First-principles data

| compound | symmetry | case | lab value | theory | remark | result |
|---|---|---|---|---|---|---|
| orthorhombic Ti6VRh5(010) slab | Cmmm, no. 65 | film 19.3 angstroms in thickness | - | r²SCAN | - | E_surf 1.95 J m⁻² |
| tetragonal Ti5Zn2Al | I4/mmm, no. 139 | - | - | r2SCAN+D3(BJ) | doubtful: it includes the strain energy of another functional's geometry | formation energy -0.27 eV per atom |
| trigonal potassium hexahydridosilicate (K2SiH6) | P-3m1, no. 164 | - | - | r2SCAN+D4 | - | calculated smallest direct gap 2.495 eV |
| monoclinic zinc tungsten oxide (ZnWO4) | P21/c, no. 14 | (001)-oriented surface, film 10.3 angstroms in thickness | - | r²SCAN | - | average nearest-neighbour interatomic distance 1.840 Å; slab thickness between the outermost nuclei 9.723 Å; shortest interatomic distance d_min 1.757 Å |
| Na2Tl3Br5 | - | (100)-oriented film, thickness ≈ 13 Å, indices referred to the ordered cell, Cs substituted for the outermost Tl | - | HSE | - | EA 1.25 eV |
| tetragonal vanadium(III) nitride (VN) | I41md, no. 109 | Pb substitutional on vanadium, 1 out of 18 | - | r2SCAN-L | doubtful: it includes the strain energy of another functional's geometry | substitution energy E_sub 8.83 eV |
| Sc3ZrO | Cm | neutral Sc vacancy (site 2 of 4), 30-atom cell | - | HSE | - | D(E) averaged from about 0.4 eV below to about 0.4 eV above EF 0.695 states/eV per atom |
| monoclinic WMoS3Te | Pm, no. 6 | 2D sheet, 2 ML | - | r2SCAN+rVV10 | - | hole effective mass (harmonic mean over directions) 2.739 m0 |
| willemite-II trisilicon tetranitride | I-43d, no. 220 | C substitutional on N, 1 out of 16 | - | r²SCAN | - | M_tot per cell 0.999 Bohr magnetons; maximum atom-resolved spin moment 0.386 Bohr magnetons |
| monoclinic Ta2NiSi2 | C2/m, no. 12 | - | - | HSE | - | D(E) averaged from about 0.2 eV below to about 0.2 eV above EF 0.104 states/eV per atom |
| ilmenite-type magnesium metagermanate(10-11) slab | R-3, no. 148 | film 8.2 angstroms in thickness | bulk MgGeO3 (Pbca): optical gap 5.68 eV (polycrystal, 295 K, diffuse reflectance) | GGA-PBEsol | - | calculated smallest direct gap 2.406 eV |
| tetragonal YZnGa5 | P4/mmm, no. 123 | neutral missing Zn atom, 28-atom supercell, referenced to the pure elements | - | r2SCAN+D3(BJ) | - | defect formation enthalpy ΔHf -0.08 eV |